- Ti3ON [Imm2, No. 44], spin-orbit: if heavy: r²SCAN r2SCAN logarithmically averaged phonon energy ħω_log, with the spin-orbit coupling correction if any 23.4 meV, defect-free London length λ_L 69 nm, r2SCAN superconducting coherence length in the clean limit, including any spin-orbit correction 41 nm, relative spread of the superconducting gap over the Fermi surface (r2SCAN, with any SOC correction) 54 %, λ⟨ω²⟩ (r2SCAN, with any SOC correction) 749 meV²
- SrTi2SnO6 [I4mm, No. 107]: r²SCAN magnetic moment 0.00 Bohr magnetons per atom
- kesterite Ag2CdSnS4: r2SCAN+rVV10 mean atomic volume 24.2 Å³ per atom
- Lu2WO6 [P2/c, No. 13], temperature: 300: Boltzmann equation in the hybrid HSE06 average lattice thermal conductivity at 300 K (HSE06) 4.6 W/(m·K), lattice contribution to the thermal conductivity at 300 K, minimized over direction (Boltzmann equation, HSE06 hybrid functional) 3.67 W/(m·K), max-to-min anisotropy ratio of the phonon thermal conductivity at 300 K from HSE06 BTE calculations 1.42, mean fractional phonon linewidth ⟨Γ/ω⟩ at T = 300 K from HSE06 2.1 %, fractional contribution of the wave-like channel to κ_ph at T = 300 K (BTE, HSE06 force constants) 10.74 %
- Ta3Re2B2 [Cmmm], (010) surface: r²SCAN surface energy σ 3.52 J m⁻²
- CuPd3O4 [Pnnm, No. 58]: HSE calculated lowest direct bandgap 1.82 eV, calculated E_gap with SO coupling 1.77 eV
- Nd4Ti3O12 [R-3, No. 148]: r²SCAN shear modulus 88 GPa, Young's modulus E 227 GPa
- Nd9Th [P4/m, No. 83]: r2SCAN+rVV10 enthalpy of formation 0.03 eV atom⁻¹
- ScIn3Ti2Se10(0 2 1) surface [C2/m, No. 12]: r2SCAN+rVV10 surface energy σ 0.46 J m⁻²
- Sn3Ge5Si2O20 [Cmm2, No. 35]: HSEsol calculated lowest direct bandgap 3.91 eV, density 6.36 g/cm³, energy relative to competing phases 78 meV per atom
- rubidium tantalate (RbTaO3) [R3m, No. 160]: r2SCAN with the gap of HSE06, with independent particles imaginary part of the film's refractive index at 193 nm 1.17, thin-film refractive index (n) at λ = 193 nm 2.35
- B2 cobalt aluminide: r²SCAN enthalpy of formation -0.54 eV atom⁻¹ [experimental value: formation enthalpy = -110 kJ/mol, or -0.56 eV/atom (thermochemical measurement)]